TaCo3 in I4/mmm | r2SCAN | cell volume per atom: 11.7 Å³ per atom; vs experiment: TaCo3 (Pm-3m): volume = 12.36 Å³/atom (diffraction)
Li3GaN2 in Ia-3, -1% biaxial strain in the (110) plane | PBEsol | cell volume per atom: 8.9 Å³ per atom; vs experiment: unstrained Li3GaN2 (Ia-3): volume = 9.20 Å³/atom (diffraction)
MnPd2Li in Fm-3m | TM | cell volume per atom: 13.7 Å³ per atom
arsenic monosulfide in C2/c, No. 15 | rev-vdW-DF2 | cell volume per atom: 24.8 Å³ per atom; vs experiment: volume = 25.21 Å³/atom (diffraction)
Ta5W4Al in P4/mmm, No. 123 | SevenNet-l3i5 (machine-learned potential) | cell volume per atom: 17.0 Å³ per atom
PbSiGe6 in I-4, No. 82, -0.75% biaxial strain in the (110) plane | r2SCAN | cell volume per atom: 24.0 Å³ per atom
CoGaAl2 in Cmcm, No. 63 | MACE-MPA-0 (machine-learned potential) | cell volume per atom: 14.1 Å³ per atom
ordered Ga0.75Al0.25Te0.25Se0.75 in P3m1, No. 156, +1% biaxial strain in the (0001) plane | CHGNet 0.3.0+D3(BJ) (machine-learned potential) | cell volume per atom: 25.3 Å³ per atom
Co4PdPt3 in P-6m2, No. 187 | OFR2 | cell volume per atom: 13.1 Å³ per atom
CSe2 in R-3c | r2SCAN+D3(BJ) | cell volume per atom: 29.4 Å³ per atom
SrRuTeO6 in P312, No. 149 | N12 | cell volume per atom: 14.0 Å³ per atom
MgCd2Zn3S6 in P3m1, +2% biaxial strain in the (11-20) plane | r2SCAN | cell volume per atom: 22.4 Å³ per atom
CH4N2Te in Pnma, No. 62 | HSE06+D3 | cell volume per atom: 14.1 Å³ per atom
Ni2CuTe6 in C2/m | r2SCAN+rVV10 | cell volume per atom: 22.7 Å³ per atom
Zn3InAlSe6 in R3, No. 146, +3% biaxial strain in the (0001) plane | MACE-MPA-0 (machine-learned potential) | cell volume per atom: 26.9 Å³ per atom
C18H4Br4N4S4 in P-1, at 2 GPa | PET-MAD-S 1.6+D3(BJ) (machine-learned potential) | cell volume per atom: 12.9 Å³ per atom
D022 TaPd3 in I4/mmm, No. 139, +2.4% uniaxial strain along [100] | PBEsol | cell volume per atom: 15.1 Å³ per atom; vs experiment: unstrained TaPd3 (I4/mmm): volume = 15.01 Å³/atom (diffraction)
W2N in P42/mnm | r2SCAN | cell volume per atom: 12.5 Å³ per atom
Sr2NiSi3 in P-62m, No. 189 | PBEsol | cell volume per atom: 21.3 Å³ per atom
palladium ditelluride in P-3m1, No. 164, +3% biaxial strain in the (10-10) plane | HSE06 | cell volume per atom: 25.4 Å³ per atom; vs experiment: unstrained PdTe2 (P-3m1): volume = 23.90 Å³/atom (113 K, diffraction)
Ga3BN2Sb2 in Pm | PBEsol | cell volume per atom: 16.5 Å³ per atom
Ba3OS2 in P-3m1, No. 164, P3m1 order with 17% unlike pairs | r2SCAN+D3(BJ)-ATM | cell volume per atom: 28.3 Å³ per atom
Ca2N2S in C2/c, No. 15 | SevenNet-0 (machine-learned potential) (remark: doubtful) | cell volume per atom: 17.6 Å³ per atom
Pd7PbP2 in I4/mmm, +2.4% biaxial strain in the (001) plane | PET-OMat-S (machine-learned potential) | cell volume per atom: 16.6 Å³ per atom
V8Re in I4/mmm, No. 139 | PBEsol | cell volume per atom: 13.1 Å³ per atom
H4CoNBr3 in P63, No. 173 | PET-OMat-S (machine-learned potential) | cell volume per atom: 16.8 Å³ per atom
pilsenite (Bi4Te3) in R-3m, No. 166 | PBEsol | cell volume per atom: 33.7 Å³ per atom; vs experiment: volume = 34.22 Å³/atom (diffraction)
InCuPbS3 in Cmcm, No. 63 | PBEsol | cell volume per atom: 20.1 Å³ per atom
Cr3Si-type Nb3Sb, +1% uniaxial strain along [001] | PET-OMat-S (machine-learned potential) | cell volume per atom: 18.9 Å³ per atom; vs experiment: unstrained Nb3Sb (Pm-3n): volume = 18.24 Å³/atom (diffraction)
V6NO in R-3, No. 148 | HSE06 | cell volume per atom: 11.0 Å³ per atom
Ti2S3Te in P3m1, at 4 GPa | optB88-vdW | cell volume per atom: 19.9 Å³ per atom
Zr3Ru3Si2Ge in P-6, No. 174 | r2SCAN | cell volume per atom: 16.1 Å³ per atom